Computed values

CoPt2Ni (Cm) (-0.5% uniaxial strain along [100]) was studied in PET-OMat-S (machine-learned potential), where its cell volume per atom equals 13.4 Å³ per atom.

Within MACE-MPA-0 (machine-learned potential), the barium manganese molybdenum oxide Ba2MnMoO6 (#123) is found to have a cell volume per atom of 14.3 Å³ per atom. Experimentally, Ba2MnMoO6 (Fm-3m) has a volume of 13.62 Å³/atom (diffraction).

Within LDA, ZrW2TiSi4 (Pmm2) is found to have a cell volume per atom of 15.2 Å³ per atom.

luzonite-type Ga0.75In0.25As was studied in PBEsol, where its cell volume per atom equals 24.0 Å³ per atom.

K2NiF4-type calcium orthogermanate was studied in PBEsol, where its cell volume per atom equals 11.6 Å³ per atom. In experiments on Ca2GeO4 (Pnma), the volume is 14.46 Å³/atom (295 K, diffraction).

Within PET-OMat-S (machine-learned potential), the chromium telluride Cr5Te8 (#164) ((0001)-plane biaxial strain: -1%) is found to have a cell volume per atom of 24.9 Å³ per atom.

Within r2SCAN, the cesium cadmium phosphide CsCd4P3 (#166) is found to have a cell volume per atom of 26.3 Å³ per atom.

LiGaO2 (lithium gallate) (#33) (under uniaxial strain of -0.5% in the [010] direction) was studied in MACE-MPA-0+D3(BJ) (machine-learned potential), where its cell volume per atom equals 10.9 Å³ per atom. Experiment gives unstrained LiGaO2 (Pna21) a volume of 10.75 Å³/atom (diffraction).